Calculated properties

With r²SCAN+rVV10, we obtain for Tb2PmRb3Te6 [No. 12] an atomic volume of 37.4 Å³ per atom.
Calculations on AgCs2AsI6 [No. 225] with r²SCAN+rVV10 yield an enthalpy of formation of -0.88 eV atom⁻¹.
Calculations on ZrCuF6 [No. 2] with r²SCAN shifted to the HSE06 gap yield a principal refractive index at 589 nm (48° from a) of 1.46, a refractive index (589 nm, 17° from c) of 1.48 and a principal refractive index at 589 nm (46° from a) of 1.49.
With r²SCAN+rVV10, we obtain for NpBaCs2Se4 [No. 10] an atomic volume of 36.4 Å³ per atom.
Calculations on BaMo2O11Se2 [No. 36] with DFT-r2SCAN yield an abs(CQ) for Mo of 3.33 MHz, a highest nuclear quadrupole resonance frequency of molybdenum of 0.980 MHz, an EFG Vzz (Se) of -34.4 ×10²¹ V/m² and an EFG asymmetry parameter η at the Se site of 0.09.
With DFT-r2SCAN, we obtain for Sr6N3Br2F [P-3m1] a 2p orbital population per N atom (occupied states) of 4.9, an occupied N 2p band center relative to the valence band maximum of -0.32 eV, a 4p orbital population per Br atom (occupied states) of 5.7, an occupied Br 4p band center relative to the valence band maximum of -4.14 eV, a 2p orbital population per F atom (occupied states) of 5.8 and an occupied F 2p band center relative to the valence band maximum of -5.93 eV.
Calculations on SnPdSb [No. 216] with DFT-r2SCAN yield a volume-normalised absorption cross-section of a small spherical particle in water over 400–700 nm of 15 μm²/μm³ and a volume-normalised absorption cross-section of a small spherical particle in water over 700–1350 nm of 5.4 μm²/μm³.
With DFT-r2SCAN, we obtain for Ga4AgMg5 [No. 123] an ε′(633 nm) of -23 and an imaginary dielectric function ε2(633 nm) of 8.4.
Calculations on TaMg2Na3O6 [No. 12] with DFT-r2SCAN yield a mean atoms-in-molecules (AIM) charge on Na of 0.86 e, a mean atoms-in-molecules (AIM) charge on Mg of 1.75 e, a mean atoms-in-molecules (AIM) charge on Ta of 2.97 e and a mean atoms-in-molecules (AIM) charge on O of -1.51 e.
Calculations on Sc6SbS5 [No. 12] with DFT-r2SCAN yield an ε′(633 nm) of -1.3 and an imaginary dielectric function ε2(633 nm) of 4.1.
Calculations on SnIr4Si3 [No. 6] with DFT-r2SCAN yield a calculated energy gap including spin-orbit interaction of 0.00 eV.
With r²SCAN+rVV10, we obtain for PbH2 [P4/nmm] an atomic volume of 20.0 Å³ per atom.
With r²SCAN+U, we obtain for VPuO3 [No. 14] a Pu spin moment magnitude (with SOC) of 4.24 Bohr magnetons and a V spin moment magnitude (with SOC) of 1.48 Bohr magnetons.
Calculations on Sc3Co2Si2 [Pbcm] with DFT-r2SCAN yield a saturation magnetisation μ_0M_s of 0.034 T and a DOS spin polarization at EF of -4 %.
With r²SCAN+rVV10, we obtain for Cs3Ge2Br3Cl4 [No. 44] an atomic volume of 34.1 Å³ per atom.
Calculations on LiO8 [No. 10] with r²SCAN+rVV10 yield an enthalpy of formation of -0.35 eV atom⁻¹.
With DFT-r2SCAN, we obtain for Ga3Co8Fe4Ge [No. 166] a Fe 3d partial density of states at the Fermi level per eV per Fe atom of 0.11, a Co 3d partial density of states at the Fermi level per eV per Co atom of 0.28, a Ga 4s partial density of states at the Fermi level per eV per Ga atom of 0.032, a Ga 4p partial density of states at the Fermi level per eV per Ga atom of 0.20, a Ge 4s partial density of states at the Fermi level per eV per Ge atom of 0.032 and a Ge 4p partial density of states at the Fermi level per eV per Ge atom of 0.20.
With DFT-r2SCAN, we obtain for Ba2Au12Ga7 [P-3] a product of resistivity and electron mean free path along the least favourable axis of 24.0 ×10⁻¹⁶ Ω m².
With DFT-r2SCAN, we obtain for Al5PtY [No. 123] (remark: metallic, and in good metals electrons carry most of the heat) a B/G ratio of 1.50, a longitudinal acoustic velocity of 5.96 km s⁻¹, a vt of 3.54 km s⁻¹, a Debye-averaged speed of sound of 3.92 km s⁻¹, a Debye temperature θD of 443 K and a κL,min of 1.0 W/m·K.
Calculations on KNaPt(CN)4·3H2O [No. 9] with r²SCAN+rVV10 yield an atomic volume of 12.4 Å³ per atom. In the lab, it shows a volume of 13.18 Å³/atom (diffraction).
With DFT-r2SCAN, we obtain for Ti5Sb [Cmmm] a distance between the nearest titanium and antimony atoms of 2.85 angstrom and a nearest-neighbour Ti–Ti distance of 2.85 angstrom.
With r²SCAN + spin-orbit coupling, we obtain for LiHgZn2F8 [Cmmm] a m_orb(Hg) for M ∥ c of 0.061 Bohr magnetons and a Hg orbital moment for magnetization along the a axis of 0.074 Bohr magnetons.
Calculations on NpCeO2Te [No. 107] with DFT-r2SCAN yield a Ce spin moment magnitude (with SOC) of 0.91 Bohr magnetons and a Np spin moment magnitude (with SOC) of 3.16 Bohr magnetons.
Calculations on AlRhTi [No. 194] with DFT-r2SCAN yield a width of the hyperbolic region of 0.00 eV and a mean imaginary part of the interband dielectric function from 800 to 2500 nm of 53.